Formula & Space group & System & Method & Result & lab value \\
\hline
Ra$_{2}$BaWO$_{6}$ & R$\bar{3}$, no. 148 & - & DFT (r2SCAN) & E$_{f}$ -2.85 eV per atom & - \\
SrLa$_{2}$H$_{8}$ & Immm, no. 71 & - & hybrid DFT (HSE06) & calculated bandgap 2.12 eV & - \\
copper metaborate CuB2O4 & - & - & DFT (r2SCAN) & decomposition energy per O$_{2}$ released 3.85 eV per molecule; relative mass loss Δm/m$_{0}$ for the first O$_{2}$ release step 10.7 % & - \\
TaWOs$_{3}$Ir$_{3}$ & P6$_{3}$/mmc, no. 194 & - & DFT (r2SCAN) & volume per atom 14.7 Å^3/atom & - \\
PbMg2Se3 & P-3m1 & - & r²SCAN+rVV10 & incompressibility 63 GPa & - \\
ordered Cs$_{0.5}$Rb$_{0.5}$Si & C2/c, no. 15 & - & DFT (r2SCAN) & volume per atom 37.5 Å^3/atom & - \\
TiGe$_{2}$O$_{6}$ & Pbcn, no. 60 & - & DD-r²SCANH with spin-orbit coupling & lowest direct band-to-band transition energy minus band gap in DD-r2SCANH 0.23 eV & - \\
Rb$_{3}$TmO$_{3}$ & C2/m, no. 12 & - & DFT (r2SCAN) & crystallographic density D$_{x}$ 4.80 g/cm^3; energy relative to the most stable decomposition products 49 meV per atom & - \\
V$_{4}$WN$_{5}$ & P$\bar{6}$m2, no. 187 & - & DFT-PBE & E$_{f}$ -0.97 eV per atom & - \\
LiMnO$_{2}$ & I4$_{1}$/a, no. 88 & - & DFT (r2SCAN) & E$_{f}$ -2.16 eV per atom & LiMnO2 (Pmmn): formation enthalpy -839.4 kJ/mol (powder, 300 K) \\
CsMgMn$_{3}$As$_{3}$ & Pma2, no. 28 & - & r²SCAN+rVV10 & E$_{f}$ -0.63 eV per atom & - \\
SrCuCoF$_{7}$ & C2/c, no. 15 & - & hybrid DFT (HSE06) & E$_{f}$ -2.67 eV per atom & - \\
ZnFe$_{2}$F$_{8}$ & C2/m, no. 12 & - & r²SCAN+U & crystallographic density D$_{x}$ 3.92 g/cm^3; energy relative to the most stable decomposition products 81 meV per atom & - \\
Zr$_{3}$Ni$_{2}$CuAl$_{3}$ & P$\bar{6}$2m, no. 189 & - & DFT (r2SCAN) & magnetic moment per atom 0.00 Bohr magnetons per atom & - \\
KAlSi$_{3}$O$_{8}$ & Pna2$_{1}$, no. 33 & - & r²SCAN0 & magnetic moment per atom 0.00 Bohr magnetons per atom & - \\
TiSbTe$_{2}$ & R$\bar{3}$m, no. 166 & - & r²SCAN+rVV10 & E$_{f}$ -0.59 eV per atom & - \\
BeInAlTe$_{4}$ & I$\bar{4}$, no. 82 & - & DFT (r2SCAN) & crystallographic density D$_{x}$ 5.08 g/cm^3; cohesive energy (E$_{coh}$) 3.19 eV per atom & - \\
Cs2AuBi & Cmcm & start: r²SCAN & GW (G0W0@r²SCAN) & calculated bandgap 1.82 eV & - \\
MgBe$_{3}$O$_{4}$ & Pmn2$_{1}$, no. 31 & - & DFT (r2SCAN) & volume per atom 7.9 Å^3/atom & - \\
Ni$_{2}$CrO$_{5}$ & I4$_{1}$/amd, no. 141 & - & r²SCAN+U & volume per atom 11.6 Å^3/atom & - \\
thortveitite-type Mg2As2O7 & C2/m & - & DFT (r2SCAN) & crystallographic density D$_{x}$ 3.97 g/cm^3; energy relative to the most stable decomposition products -3 meV per atom; cohesive energy (E$_{coh}$) 4.69 eV per atom & density 4.004 g/cm³ (thortveitite type, X-ray density) \\
Mg4PdO5 & R-3m & - & DFT-PBE & magnetic moment per atom 0.20 Bohr magnetons per atom & - \\
PdO2 & Pnnm & - & DFT-PBE & incompressibility 177 GPa & - \\
Li$_{2}$CaSnS$_{4}$ & I$\bar{4}$2m, no. 121 & - & r²SCAN+rVV10 & volume per atom 21.0 Å^3/atom & - \\